Calculated properties

PtPdIn [C2/m], (010) surface, 4.1 Å film by r²SCAN+SOC → electron work function 4.62 eV
CaAgF4 [C2/c] by MS0 → calculated maximum gap around the Fermi energy 3.705 eV, calculated highest occupied to lowest unoccupied eigenvalue gap 0.000 eV
L12 Pt3Cr(311) slab [#221], 3.5 Å film by HISS → density of states N(E) averaged over approximately EF ± 0.2 eV 0.379 states/eV per atom, spin polarization near the Fermi level 34.08 %
Ni3Ti-type Pt3Ti(0001) slab, 11.2 Å film by optB86b-vdW → electron work function 5.43 eV; vs experimental value: Pt3Ti (Pm-3m): work function 5.02 eV (single crystal, (111) face, ultraviolet photoelectron spectroscopy)
trigonal Sn12Zn12ZrLa11 [#162] by r²SCAN+SOC → density of states N(E) averaged over approximately EF ± 0.4 eV 0.312 states/eV per atom
tetragonal Sn3AlCa4(101) slab [#140], 13.3 Å film by HSE06 (remark: doubtful: it includes the strain energy of another functional's geometry) → E_surf 0.81 J/m²
monoclinic Sn3Ge3Si [#8], neutral Va_{Si} center (next to 1 Ge, 1 Si and 2 Sn), 42-atom cell, from the pure elements by r2SCAN (remark: doubtful: a label or description may not fit the structure that was computed) → formation energy 1.88 eV
ZrNi2Si2 [I4/mmm], Ir substituting for Ni, 1 in 10 by BEEF-vdW → density of states N(E) averaged over approximately EF ± 0.4 eV 0.569 states/eV per atom
PbLiCsSe2, thin (001)-oriented layer, about 10 Å thick (on the ordered crystal's own axes), with Rb for the outermost Cs by HSE06 → EA 2.19 eV
tetragonal ZnRu2W(110) slab [#123], 8.6 Å film by r2SCAN → E_surf 2.50 J/m²
monoclinic Zn3PtPd3Sc2 [#8] by WC → density of states N(E) averaged over approximately EF ± 0.4 eV 0.352 states/eV per atom
monoclinic Al4PtNi7 [#6] by PET-OMat-S (machine-learned potential) → Voigt–Reuss–Hill shear modulus 64.37 GPa, modulus of elasticity (Hill average) 172.1 GPa, maximum zone-centre vibrational frequency of the computational cell 364.8 cm-1, formation energy referenced to the Pnma phases of Pt2Al and Ni2Al -2.307 meV atom⁻¹, VRH Poisson's ratio 0.337, polycrystalline longitudinal sound velocity 5.636 km s⁻¹
Pt6AuGa [P4/mmm], Hg substituting for Au, 1 in 4 by PBEsol → density of states N(E) averaged over approximately EF ± 0.4 eV 0.847 states/eV per atom
rhombohedral calcium nitride hydride [#166] by PBEsol → average volume per atom 15.6 Å3/atom; vs experimental value: Ca2NH (Fd-3m): volume 16.28 Å³/atom (293 K, diffraction)
Ta5Al3 [Fmmm], neutral Al vacancy (9-fold site), 32-atom cell by rev-vdW-DF2 → density of states N(E) averaged over approximately EF ± 0.4 eV 0.576 states/eV per atom
orthorhombic Ir2Si(001) slab [#62], 7.6 Å film by r2SCAN → E_surf 2.14 J/m²
cubic Fe5Ge3 [#229] by PBEsol → ρ_calc 9.166 g/cm³, average nearest-neighbor distance 2.445 angstrom, lattice parameter a 5.648 angstrom, mean bond length at the Fe site for 8-fold coordination 2.445 angstrom
A15 IrTi3 [#223], Zn_{Ti} center, 4.17% Zn by r2SCAN → density of states N(E) averaged over approximately EF ± 0.4 eV 1.156 states/eV per atom
cubic ZnNiRhSc [#216], neutral Sc_{Zn} center, 32-atom cell, from the pure elements by WC (remark: doubtful: it includes the strain energy of another functional's geometry) → formation energy -0.31 eV
LaCoSi3 [I4mm], (100) surface, 8.3 Å film by MVS → electron work function 3.88 eV
SrB2C2 [P4/mbm], (100) surface, 13.5 Å film by r²SCAN+D3(BJ)-ATM+SOC → EA 3.98 eV
tetragonal Pd4MgSr2Sb3 [#115] by optB88-vdW (remark: doubtful: it includes the strain energy of another functional's geometry) → formation enthalpy -0.67 eV per atom
tetragonal Al2CuRh3 [#123], neutral Va_{Cu} center, 24-atom cell by r2SCAN → density of states N(E) averaged over approximately EF ± 0.4 eV 0.608 states/eV per atom
rhombohedral ordered Sc0.5In0.25Ga0.25N [#160], neutral In_{Ga} center, 32-atom cell by HSE06 → calculated maximum gap around the Fermi energy 2.062 eV, calculated highest occupied to lowest unoccupied eigenvalue gap 2.062 eV